Computed values

MoInO$_4$ (space group Cmmm, No. 65) was studied in MS2 (remark: doubtful: it includes the strain energy of another functional's geometry), where its formation energy per atom equals -1.88 eV/atom. Within HSE06, Ba4SnGe3O12 (space group P1) (+2% biaxial strain in the (001) plane, other dimensions held) (remark: doubtful: two programs disagree under PBEsol) is found to have an E$_{strain}$ of 4.046 meV per atom. Within LDA, Nb$_2$MoRu (space group P4/mmm, No. 123) is found to have an atomic volume of 15.7 Å3/atom. Within HSE06, WMnAs (space group P4/nmm, No. 129) (remark: not the ground state; doubtful: it includes the strain energy of another functional's geometry) is found to have a formation energy per atom of 0.08 eV/atom. Ta$_8$Si (space group I4/mmm, No. 139) was studied in HSE06, where its calculated bandgap equals 0.00 eV. Within WC, aluminium monosulfide (space group I4/mmm, No. 139) is found to have an atomic volume of 17.2 Å3/atom. Within PET-OMat-S (machine-learned potential), BaMgAg2V2O8 (space group P-3) is found to have a K$_0$ of 79 GPa. Within r2SCAN+D3(BJ), C$_{21}$H$_{12}$OSe$_2$ (space group P2/c, No. 13) is found to have an electron effective mass m* of 2.71 m_e. Within r2SCAN+D3(BJ), ordered Al$_{0.5}$In$_{0.5}$N (space group P2$_1$/m, No. 11) is found to have a D$_{calc}$ of 4.406 g/cm^3, a mean NN distance of 1.896 angstrom, a length of lattice vector a of 5.273 angstrom, a b of 2.958 angstrom, a c of 8.382 angstrom and a β (conventional cell) of 101.8 deg. Within r2SCAN, platinum(IV) fluoride (space group I4$_1$md, No. 109) (+1.5% uniaxial strain along [110], other dimensions held) (remark: doubtful: the cell may not be fully relaxed) is found to have an electron effective mass m* of 4.70 m_e. Within HSE06, ordered Hf$_{0.5}$Zr$_{0.5}$O$_2$ (space group Cmmm, No. 65) (+1.5% shear strain between [100] and [001]) is found to have a calculated lowest direct bandgap of 5.331 eV, a directional harmonic mean hole mass ⟨1/m$_h$*⟩⁻¹ of 1.849 m_e, an E$_{strain}$ of 0.989 meV per atom and a tangential stress of 1.676 GPa. Within r2SCAN, A15 Nb$_3$Ir (+2.4% biaxial strain in the (111) plane, other dimensions held) is found to have a calculated bandgap of 0.00 eV. In the lab, unstrained Nb3Ir (Pm-3n) shows a band gap of 0 eV (a metal, no gap). Within MACE-MPA-0 (machine-learned potential), Ta$_2$CrFeRu$_2$ (space group C2/m, No. 12) (+3% uniaxial strain along [100]) is found to have an E$_{strain}$ of 8.220 meV per atom and a uniaxial stress σ (positive in tension) of 5.928 GPa. Within mBEEF, Mo3Cr2 (space group P4/mmm) is found to have a formation energy per atom of 0.16 eV/atom. ordered Mg$_{0.2}$Hg$_{0.8}$S (space group P3m1, No. 156) (-3% uniaxial strain along [1-100]) was studied in r2SCAN, where its atomic volume equals 25.2 Å3/atom. Within PBEsol, Ag$_2$CuBi$_3$ (space group P3m1, No. 156) is found to have a mean density of states in a window of roughly ±0.2 eV centred on E$_F$ of 0.348 states/eV per atom.